Cu2Al2SeS3 [C2], +1% uniaxial strain along [010]
functional: HSE06 hybrid DFT
frequency of the lowest Γ-point optical mode (negative values denote imaginary frequencies): 73.46 cm⁻¹

Cd₂Si₂PSb₂As [C2]
functional: SG4
bulk modulus B_0: 61 GPa

Cs2SeI4 [I4/mmm]
functional: r2SCAN+D3(BJ)
atomic volume: 50.6 Å³ per atom

Mg₃PI₃ [Pm]
functional: DFT (PBEsol)
formation energy per atom: -0.95 eV atom⁻¹

SrAg₂SeTe [P3m1]
functional: PET-OMAD-S (machine-learned potential)
c44: 3.34 GPa
isotropic Poisson ratio (VRH): 0.406

Sn₂SiSe₆ [R3̄]
functional: SevenNet-l3i5 (machine-learned potential)
remark: doubtful: it includes the strain energy of another functional's geometry
formation energy per atom: -0.30 eV atom⁻¹

NbNi₂Cu [I4/mmm]
functional: DFT-LDA
atomic volume: 12.0 Å³ per atom

PdPt₅Cu₂ [I4/mmm]
functional: DFT (PBEsol)
frequency of the lowest Γ-point optical mode (negative values denote imaginary frequencies): 73.31 cm⁻¹

Cd2Fe3Si [R-3m], +0.8% biaxial strain in the (0001) plane
functional: WC
D(E) averaged from about 0.2 eV below to about 0.2 eV above E_F: 0.819 states/eV per atom
spin polarization near the Fermi level: -57.71 %
maximum atom-resolved spin moment: 2.145 Bohr magnetons

CaY₂Ag₂Au [I4mm]
functional: r2SCAN+SOC
atomic volume: 23.8 Å³ per atom

TiWTaC3 [P3m1]
functional: r2SCAN+rVV10
D(E) averaged from about 0.2 eV below to about 0.2 eV above E_F: 0.345 states/eV per atom

Sr3CaBr8 [I4/mmm], -1.5% uniaxial strain along [001]
functional: B1WC
theoretical E_g (direct): 5.048 eV

Fe3CuNi2Ge2 [Fmmm]
functional: r2SCAN meta-GGA
total magnetic moment per atom: 1.02 μ_B/atom

HfGe [P6₃/mmc], starting from the wurtzite structure
functional: r2SCAN meta-GGA
basal-plane resistivity due to electron-phonon scattering at 300 K: 42.62 μΩ·cm
phonon-limited resistivity along the c axis at 300 K: 11.89 μΩ·cm
λ: 0.096
300 K electron mean free path: 28.53 nm
experiment: HfGe (Pnma): resistivity = 160 μΩ cm (polycrystal, 293 K, four-probe)

ordered InBr₀.₆I₀.₄ [C2/m]
functional: DFT (PBEsol)
theoretical bandgap: 0.62 eV

Sr₂LaTaSe₆ [R3̄]
functional: r2SCAN+D3(BJ)-ATM
theoretical E_g (direct): 1.090 eV